Simulation summary

Within HSE06@PBE, the SnZnO3 (100) surface [C2/m] (12.6 Å thick layer) is found to have an ionization energy of 7.61 eV. Within WC, the (11-20) surface of HgMg3S3Se [P3m1] (6.2 Å film) (remark: doubtful: it includes the strain energy of another functional's geometry) is found to have an E_surf of 0.56 J/m^2. the NiCoSi (100) surface [Pmn21] (3.7 Å thick layer) was studied in DFT-PBE, where its E_surf equals 2.15 J/m^2. Within DFT-PBE, ordered Zr0.8Ti0.2C [C2/m] is found to have a volume per atom of 12.5 Å³/atom. the LuOF (0001) surface [R-3m] (6.2 Å thick layer) was studied in LAK (remark: doubtful: it includes the strain energy of another functional's geometry), where its E_surf equals 1.15 J/m^2. SnCdMg2O4 [Pm] was studied in rev-vdW-DF2, where its lattice parameter along the a axis equals 3.499 Å, its unit-cell parameter b equals 4.037 Å and its lattice parameter c equals 7.400 Å. Within DFT-PBEsol, Ga substituting for Al (14-fold site) in Ni3CuAl4 [R-3m] (6.25% Ga) is found to have a density of electronic states g(E) within roughly 0.4 eV on either side of the Fermi level of 0.325 states/eV per atom. Within DFT-r2SCAN, the rutile CrO2 (001) surface [P42/mnm] (5.8 Å thick layer) is found to have a maximum site-projected spin moment of 2.770 μ_B. the ordered ZnSe0.5Te0.5 (11-20) surface [P3m1] (4.1 Å thick layer) was studied in HSE06@PBE, where its electron affinity χ equals 2.76 eV. Within PBEsol+D3, the (11-20) surface of LaAuO2 [R-3m] (5.8 Å film) is found to have an ionization energy of 3.63 eV. Within DFT-PBE, a neutral Ga vacancy in GaAl3P3As [Pmm2] (32-atom cell) is found to have an average nearest-neighbor outward relaxation at the defect site of -0.015 Å and a displacement d_max of the most displaced host atom of 0.051 Å. Within DFT-r2SCAN, a substitutional silicon impurity at the boron site in AlBN2 [Pmc21] (sublattice concentration 1/16) is found to have a net spin magnetization integrated over the cell of 1 μ_B and a maximum site-projected spin moment of 0.078 μ_B. Within DFT (LDA), a two-dimensional crystal of WSSe [P-3m1] (4 monolayers) is found to have an electron affinity χ of 4.65 eV. Within DFT-PBEsol, a substitutional fluorine impurity at the oxygen site (next to 2 Re) in MoReO6 [P4mm] (4.17% F-doped) is found to have a lattice parameter along the a axis of 5.329 Å, a lattice parameter c of 3.824 Å, a ⟨d⟩ from the doped site to its 2 NNs of 2.004 Å and a lattice volume change on a per-atom basis of 0.580 %. Within DFT-PBEsol, Li3Cl2I [I4/mmm] is found to have a lattice parameter along the a axis of 3.883 Å, a lattice parameter c of 15.96 Å, a D_calc of 3.017 g/cm3, an average nearest-neighbor distance ⟨dNN⟩ of 2.508 Å and a smallest interatomic separation of 2.394 Å. Within SevenNet-0 (machine-learned potential), the Cu2SrO3 (100) surface [Pmmn] (4.0 Å thick layer) is found to have an E_surf of 0.80 J/m^2. A neutral Ir vacancy in C15 YIr2 [Fd-3m] (24-atom cell) was studied in WC, where its density of electronic states g(E) within roughly 0.4 eV on either side of the Fermi level equals 0.739 states/eV per atom. Within MACE-MPA-0 (machine-learned potential), AgCuNa6O4 [R-3] (remark: doubtful: the cell and its end members may not have kept one structure) is found to have a ΔE_mix vs. R-3c Na3CuO2 and R-3c Na3AgO2 of 2.246 meV per atom. A two-dimensional crystal of Ga8Te3SeS4 was studied in DFT-r2SCAN, where its enthalpy of mixing from the two-dimensional end members Ga2SeS and Ga2TeS of the same structure type equals 3.616 meV per atom. the AuNiMn2 (110) surface [P4/mmm] (6.3 Å thick layer) was studied in DFT (LDA), where its E_vac − EF equals 4.57 eV. In the lab, MoTe2 (P63/mmc) shows an electron affinity of 4.14 eV (film, 5.6 nm, UPS valence edge combined with the Tauc gap). Within rev-vdW-DF2, a two-dimensional crystal of 3R-MoTe2 [R3m] (layer count 1) is found to have an electron affinity χ of 3.97 eV. Experiment gives Sn (I41/amd) a mean surface energy of 0.69 J/m². Within PET-OMat-S (machine-learned potential), the (100) surface of beta-Sn [I41/amd] (11.7 Å film) is found to have an E_surf of 0.37 J/m^2. Within PW91, the wolframite-type NbInO4 (001) surface (7.8 Å thick layer) (remark: doubtful: it includes the strain energy of another functional's geometry) is found to have an E_surf of 1.26 J/m^2. The (11-20) surface of RuNiAl4 [R-3m] (8.1 Å film) was studied in DFT (LDA) (remark: doubtful: it includes the strain energy of another functional's geometry), where its E_surf equals 1.64 J/m^2.